Simulation summary

orthorhombic CsO₃Cl(1 0 0) surface (Pmn2₁, No. 31), thickness t = 9.8 Å / DFT (PBE) / calculated Eg 5.1 eV
orthorhombic Ga₃Al₂As₅(1 0 0) surface (Imm2, No. 44), thickness t = 6.1 Å / HSE06@PBE / ionization potential (IP) 5.5 eV
monoclinic GaAlS₃ (Cc, No. 9) / HSE06@PBE / calculated Eg 3.3 eV
rhombohedral In₁₂Te₁₅Se (R3m, No. 160) / optB88-vdW / DOS within ~0.4 eV of EF 0.266 states/eV per atom
rhombohedral Zn₂STe(112̄0) surface (R3m, No. 160), thickness t = 6.1 Å / DFT (PBEsol) / EA 3.8 eV
trigonal Sn₂PtS₆ (P3̄m1, No. 164), point defect Cl_{S} (site 1 of 3), 1 out of 24 / PBE+D3(BJ) / lattice parameter along the a axis 3.641 Å / cell length c 16.42 Å / doped-site bond distance d_avg, averaged over the 3 nearest neighbours 2.530 Å / relative change in volume per atom 0.497 %
polar orthorhombic ZrO₂ / DFT (PBE) / volume per atom 12 Å3/atom; vs observed: volume = 11.28 Å³/atom (diffraction)
zinc-blende InAs (F-43m), neutral As vacancy, 32-atom cell, In-rich / PBE+D3(BJ) (remark: doubtful: it includes the strain energy of another functional's geometry) / ΔEf 2.1 eV
SrSnP (P4/nmm), (100) surface, 4.3 Å film / DFT (PBEsol) / mean nearest-neighbour (NN) spacing 2.589 Å / film thickness measured between the outermost atomic centers 2.069 Å / minimum distance between any two atoms 2.438 Å
anti-Ruddlesden-Popper Ca₄P₂O(1 0 0) surface, thickness t = 4.5 Å / hybrid DFT (HSE06) / calculated smallest valence-to-conduction band gap at the same k-point 1.552 eV
trigonal Si₃CGe₂ (P3m1, No. 156), neutral point defect V_{Ge} (site 2 of 2), 24-atom host supercell, chemical potentials taken from the elemental phases / DFT (PBEsol) (remark: doubtful) / ΔEf 1.7 eV
4H-CdI₂ (P6₃mc, No. 186), 2D form, 3-layer-thick film / r2SCAN+D3(BJ) / EA 3.9 eV
CuPt-ordered In₂PAs(112̄0) surface (R3m, No. 160), thickness t = 8.5 Å / DFT (PBEsol) / ionization potential (IP) 5.1 eV
CaMg3CdO5 (Imm2) / DFT (PBEsol) (remark: doubtful) / direction-averaged hole mass mh (harmonic mean) 1.918 m₀
rhombohedral Mg₄ZnO₅ (R3̄m, No. 166), point defect Cl_{O} (site 3 of 3), 1 out of 20 / DFT (r2SCAN) (remark: doubtful) / net spin magnetisation per cell 0.125 μ_B / maximum site-projected spin moment 0.019 μ_B
Mg5CdSe4S2 (Cm) / DFT (r2SCAN) / ρ 3.348 g/cm3 / mean nearest-neighbour (NN) spacing 2.497 Å / lattice parameter along the a axis 7.223 Å / length of lattice vector b 12.50 Å / cell length c 6.745 Å / conventional unit cell angle β 90.08 degrees